Within hybrid DFT (HSE06), the (11-20) surface of YNi2CuGa4 [R-3m] (6.1 Å film) is found to have a work function φ of 4.35 eV.
Hf3BSe3 [P21/m, No. 11] was studied in hybrid DFT (HSE06) (remark: doubtful: it includes the strain energy of another functional's geometry), where its formation energy equals -1.33 eV per atom.
The (101) surface of Rh5AgIn4 [P4/mmm] (12.5 Å film) was studied in hybrid DFT (HSE06), where its work function φ equals 3.82 eV.
The (110) surface of TiAu3Zn2 [P4/mmm] (8.6 Å film) was studied in DFT (r2SCAN), where its work function φ equals 4.54 eV.
Within DFT (LDA), CaNbGe [I4/mmm] is found to have a theoretical energy gap of 0.00 eV.
Within DFT (PBEsol), YLa2Sb2 [P4/mbm, No. 127] (remark: without LO-TO splitting) is found to have a highest-frequency Γ mode without LO–TO splitting of 158 cm-1.
A neutral In interstitial in Al2In3NP4 [Cm, No. 8] (30-atom simulation cell) was studied in r2SCAN+D3(BJ), where its cell spin magnetic moment equals 1 Bohr magnetons.
Within DFT (r2SCAN), Zn incorporated on the Al sublattice (site 1 of 2) in AlScYN3 [P3m1, No. 156] (sublattice concentration 1/8) (remark: doubtful: the moment doesn't fit the electron count, so bands are partly filled on this k-mesh) is found to have a cell spin magnetic moment of 0.811 Bohr magnetons and a maximum spin magnetic moment on a single atom of 0.083 Bohr magnetons.
Within hybrid DFT (HSE06), Al3In2P5 (100) [C2, No. 5] (8.9 Å thick layer) is found to have an IP of 5.01 eV.
Within DFT (PBEsol), ZnRu4Ti3 (11-20) [R-3m, No. 166] (10.7 Å thick layer) is found to have a γ_surf of 2.58 J/m2.
Pb incorporated on the Mg sublattice in magnesium sesquicarbide [C2/m, No. 12] (Pb doping level: 4.17%) was studied in DFT (r2SCAN), where its theoretical largest spacing between adjacent energy levels near the Fermi level equals 1.755 eV and its theoretical electronic gap between occupied and empty levels equals 1.755 eV.
LaIr4B4 [P42/n] was studied in MACE-MPA-0 (machine-learned potential), where its average volume per atom equals 13.3 A^3/atom. As measured, LaIr4B4 (P42/n) has a volume of 12.99 Å³/atom (diffraction).
Within MACE-MPA-0 (machine-learned potential), a neutral O vacancy (3-fold site) in IrLi2Na2O4 [C2/m, No. 12] (27-atom supercell, elemental reference states) is found to have a ΔE_f of 3.64 eV.
Within HSEsol, Co8W (001) [I4/mmm, No. 139] (5.2 Å thick layer) is found to have a magnetic moment of 1.37 Bohr magnetons per atom.
Within DFT (r2SCAN), a neutral H interstitial in CsLiCdO2 [C2/m] (30-atom cell) (remark: doubtful) is found to have a cell spin magnetic moment of 0.185 Bohr magnetons and a maximum spin magnetic moment on a single atom of 0.010 Bohr magnetons.
A (110) surface slab of Au8Sb (~13 Å thick, outermost Au replaced by Cu) was studied in DFT (r2SCAN), where its density of electronic states g(E) within roughly 0.2 eV on either side of the Fermi level equals 0.338 states/eV per atom.